| Crystal | Space group | Case | Theory | Remark | Calculated band gap [eV] | experiment |
|---|---|---|---|---|---|---|
| cubic zirconium oxide | Fm-3m | at 6 GPa | GW (G₀W₀@LDA) | - | 5.12 | ZrO2 (cubic fluorite, Fm-3m) at ambient pressure: band gap 5.8 eV (indirect) |
| rock-salt zirconium mononitride | - | +2% [111] uniaxial strain | PBEsol | - | 0.00 | unstrained ZrN (NaCl type, Fm-3m): band gap 0 eV (a metal, no gap) |
| MoSeTe | P-3m1 | - | PBE+D3(BJ) | - | 0.33 | - |
| indium scandium nitride In3ScN4 | R3m | - | r2SCAN | - | 0.70 | - |
| lutetium indium gallium oxide LuInGa2O6 | P-3m1 | - | HSE06@PBE | - | 3.68 | - |
| titanium cobalt nickel silicide Ti3Co2NiSi3 | Amm2 | - | RPBE | - | 0.00 | - |
| Ba2LaSbO6 | C2/m | - | HSE06@PBE | - | 5.91 | - |
| SnMoS4 | P-3m1 | - | rev-vdW-DF2 | - | 0.00 | - |
| MgGeN2 | P3m1 | +1% biaxial strain in the (0001) plane | HSE03 | - | 0.88 | MgGeN2 (Pna21): band gap 4.28 eV (film, optical transmittance) |
| intermetallic Rh3Cu3In2 | R-3m | - | revPBE | - | 0.00 | - |
| tin hafnium oxide SnHfO4 | Cmmm | - | rev-vdW-DF2 | - | 2.17 | - |
| SiO2 | Cmcm | +1% biaxial strain in the (100) plane, other dimensions held | HSE06@PBE | - | 7.22 | unstrained SiO2 (phase not stated): band gap 9.1 eV (298 K) |
| σ-nickel diphosphate | P2_1/c | - | HSEsol | not the ground state | 4.88 | - |
| Ge4SSe2Te | Pm | Pm ordered phase, 44% dissimilar pairs | rev-vdW-DF2 | - | 0.56 | - |
| intermetallic PdMn | P4/mmm | fixed NiMn cell | PBE | - | 0.00 | - |
| Li2ClF | P4/mmm | +3% axial strain along [100] at fixed cross-section | PBE+D3(BJ) | - | 6.69 | - |
| AlB5N4P2 | Cm | at 2 GPa | rev-vdW-DF2 | - | 0.47 | - |
| LaAlGa2O6 | R3 | - | HSE06 | - | 4.79 | - |
| W4S5Se3 | Pm | Pm ordered phase, 35% dissimilar pairs | LDA | - | 0.79 | - |
| intermetallic GdLaPd4 | F-43m | - | PBE | - | 0.00 | - |
| AlN | P-6m2 | - | HSE06 | - | 2.86 | AlN (phase not stated): band gap 6.0 eV (gate dielectric) |
| PbSbAsO6 | P312 | - | PBE | - | 1.96 | - |
| gallium sesquisulfide | R-3c | (0001) plane strained biaxially by +1.2% | HSE06 | - | 1.16 | unstrained Ga2S3 (α): optical gap 3.42 eV (77 K) |
| CSiO4 | F-43m | - | HSE06 | - | 7.56 | - |